Simulation summary

Experimentally, unstrained AgAlTe2 (I-42d) has a volume of 29.31 Å³/atom (diffraction). At the PET-OMat-S (machine-learned potential) level, silver aluminum ditelluride (No. 31) (-0.8% (100) biaxial strain) shows a mean atomic volume of 31.6 Å³ per atom.

According to HSE06, SnPbSi2 (No. 160) has a mean atomic volume of 28.2 Å³ per atom.

According to optB86b-vdW, RaAu2Cl6 (No. 71) has a mean atomic volume of 27.9 Å³ per atom.

At the PBEsol level, ScPt2Zn3 (No. 191) (+0.5% (0001) biaxial strain) shows a mean atomic volume of 16.0 Å³ per atom.

According to GFN1-xTB (tight binding), ordered InP0.8Sb0.2 (No. 44) (-1.2% (100) biaxial strain) has a mean atomic volume of 27.5 Å³ per atom.

According to revTPSS, VFe2 (I4/mmm) (remark: doubtful) has a mean atomic volume of 11.6 Å³ per atom.

At the PBEsol level, zinc-blende beryllium selenide (+0.5% (001) biaxial strain) shows a mean atomic volume of 17.0 Å³ per atom.

At the r2SCAN level, ordered Mg0.25Cd0.25Zn0.5S (No. 160) shows a mean atomic volume of 21.7 Å³ per atom.

At the HSE06 level, ScAg2Si2 (No. 139) shows a mean atomic volume of 17.5 Å³ per atom.

According to TM, CsCl-type iron monosilicide has a mean atomic volume of 10.2 Å³ per atom.

At the SCAN level, Ta3WMo2 (No. 123) shows a mean atomic volume of 16.4 Å³ per atom.

At the PBEsol level, BaTa2O6 (Pbam) shows a mean atomic volume of 13.7 Å³ per atom.

At the AM05 level, TaVSi2P2 (No. 99) shows a mean atomic volume of 13.8 Å³ per atom.

According to r2SCAN+rVV10, ordered Bi2Te2Se0.5S0.5 (No. 10) has a mean atomic volume of 32.4 Å³ per atom.

Measurements on TaPd2 (Immm) find a volume of 15.36 Å³/atom (diffraction). At the PBEsol level, TaPd2 (C2/m) shows a mean atomic volume of 15.3 Å³ per atom.

According to LDA, La2O (No. 123) has a mean atomic volume of 22.1 Å³ per atom.